Simulation summary

Experimentally, CuAl (body-centered orthorhombic) has a band gap of 0 eV (metallic, no gap). We ran HSE06 hybrid DFT on CuAl [Cmmm] and found that its calculated band gap is 0.00 eV.
We ran HSE06 hybrid DFT on ordered Rb$_{0.5}$Li$_{0.5}$TaO$_3$ [Pmm2] (on the lattice of KLiTa2O6) and found that its calculated band gap is 3.64 eV.
We ran M05-2X on BaB$_2$HfO$_6$ [R$\bar{3}$] (+1% uniaxial strain along [11-20]) and found that its calculated band gap is 9.73 eV.
We ran HSEsol on BaCdGaGe2 [I-4m2] and found that its calculated band gap is 0.00 eV.
We ran r2SCAN meta-GGA on ordered Ga$_{0.8}$Al$_{0.2}$P$_{0.4}$As$_{0.6}$ [R3m] and found that its calculated band gap is 1.51 eV.
We ran DFT (PBEsol) on PtV$_3$GeSi$_3$ [P4mm] and found that its calculated band gap is 0.00 eV.
When CuLaTe [P$\bar{6}$m2] is calculated with HSE06 hybrid DFT, the calculated band gap is 0.00 eV.
In the lab, HfS0.5Se1.5 (alloy, P-3m1) shows a band gap of 1.35 eV (300 K, optical absorption edge). We ran HSE06+D3(BJ) on ordered HfS$_{0.5}$Se$_{1.5}$ [Pm] and found that its calculated band gap is 1.21 eV.
When spinel Al$_2$CdO$_4$ [Fd$\bar{3}$m] is calculated with HSE06 hybrid DFT, the calculated band gap is 4.51 eV.
When PbRbSbBr$_2$Cl$_4$ [C2] is calculated with HSE06 hybrid DFT, the calculated band gap is 3.62 eV.
When TiMg$_2$O$_4$ [P$\bar{3}$m1] (+1.5% shear strain between [1-100] and [0001]) is calculated with HSE06 hybrid DFT, the calculated band gap is 6.05 eV.
In experiments on unstrained CdP2 (phase not stated), the band gap is 2.02 eV. When CdP$_2$ [Pna2$_1$] (-1.5% uniaxial strain along [010], other dimensions held) is calculated with HSE06 hybrid DFT, the calculated band gap is 2.08 eV.